DFT results

optB86b-vdW run on trigonal In3Ga3As2Sb4 (P3m1) finished: volume = 30.3 Å³/atom
HSE06 hybrid DFT run on trigonal Pb6SSe4Te (P3m1) finished: volume = 29.7 Å³/atom
EAM (force field) run on tetragonal TaCu3 (P4/mmm) finished: volume = 13.1 Å³/atom
HSE06 hybrid DFT run on orthorhombic Ti2VMoN2 (Imm2), -1% uniaxial strain along [001] finished: volume = 11.6 Å³/atom
rVV10 run on monoclinic HfTe2S (P2_1/m) finished: volume = 26.4 Å³/atom
HSE06+D3(BJ) run on HfZrSe2Te2 (Pm) finished: volume = 25.9 Å³/atom
DFT (PBEsol) run on AlW4 (I4/m) finished: volume = 15.5 Å³/atom
SCAN run on TaNiCuAl (F-43m) finished: volume = 13.2 Å³/atom
DFT (PBEsol) run on trigonal Pd2In3 (P-3m1), -2.4% uniaxial strain along [0001] finished: volume = 19.5 Å³/atom
r2SCAN meta-GGA run on monoclinic Ta2TiGeSi5 (C2) finished: volume = 14.5 Å³/atom
WC run on KAlS2 (Ama2) finished: volume = 29.4 Å³/atom
DFT (PBEsol) run on CaIn2SiGe (C2/m) finished: volume = 24.0 Å³/atom
DFT (PBEsol) run on tetragonal SnSiO4 (I-4) finished: volume = 17.7 Å³/atom
rVV10 run on orthorhombic CrSe2 (Cmcm) finished: volume = 19.8 Å³/atom
r2SCAN+SOC run on orthorhombic TiTaAl4 (Amm2) finished: volume = 15.8 Å³/atom
PET-MAD-S 1.6 (machine-learned potential) run on triclinic Cd4Zn2Se2Te3S (P1) finished: volume = 28.9 Å³/atom
HISS run on rhombohedral NbCr2C2 (R-3m), +0.75% uniaxial strain along [1-100] (remark: doubtful: the cell isn't fully relaxed) finished: volume = 10.1 Å³/atom
r2SCAN meta-GGA run on tetragonal GeC (P4_2/mnm) finished: volume = 12.5 Å³/atom
DFT-LDA run on tetragonal TiV2Ir (P4_2/mmc) finished: volume = 13.5 Å³/atom
r2SCAN+rVV10 run on rhombohedral Sc2OSeF2 (R-3m) finished: volume = 13.1 Å³/atom
DFT (PBEsol) run on hexagonal LaCuO2 (P6_3/mmc) finished: volume = 17.7 Å³/atom; vs experiment: LaCuO2 (R-3m): volume 18.10 Å³/atom (diffraction)
DFT (PBEsol) run on monoclinic Sc2InAlN4 (P2/m) finished: volume = 10.8 Å³/atom
r2SCAN meta-GGA run on triclinic BeAg2GeTe3Se (P1), +1.5% biaxial strain in the (001) plane finished: volume = 27.5 Å³/atom
PET-OMAD-S (machine-learned potential) run on monoclinic IrSi (P2_1/c) finished: volume = 13.6 Å³/atom; vs experiment: IrSi (Pnma): volume 13.99 Å³/atom (diffraction)
r2SCAN meta-GGA run on rhombohedral InGa3As2Sb2 (R3m), +1.5% biaxial strain in the (11-20) plane finished: volume = 27.9 Å³/atom
DFT (PBEsol) run on tetragonal Ti2NiH2 (I4/mmm) finished: volume = 9.4 Å³/atom
r2SCAN meta-GGA run on monoclinic HgZnSeS (Cc) finished: volume = 24.1 Å³/atom
r2SCAN+SOC run on orthorhombic PtRh2Ga (Cmmm) finished: volume = 14.2 Å³/atom
PET-OMat-S (machine-learned potential) run on monoclinic WP2 (C2/m), -1.5% biaxial strain in the (100) plane finished: volume = 14.6 Å³/atom; vs experiment: unstrained WP2 (C2/m): volume 14.60 Å³/atom (diffraction)
PET-OMat-S (machine-learned potential) run on spinel CdIn2O4 (Fd-3m), +2% biaxial strain in the (110) plane finished: volume = 14.8 Å³/atom; vs experiment: unstrained CdIn2O4 (Fd-3m): volume 13.75 Å³/atom (diffraction)
PET-OMAD-S (machine-learned potential) run on tetragonal CuAl3As2Se2 (P-4m2) finished: volume = 22.0 Å³/atom
DFT-LDA run on orthorhombic MnIr2 (Cmmm) (remark: doubtful) finished: volume = 12.8 Å³/atom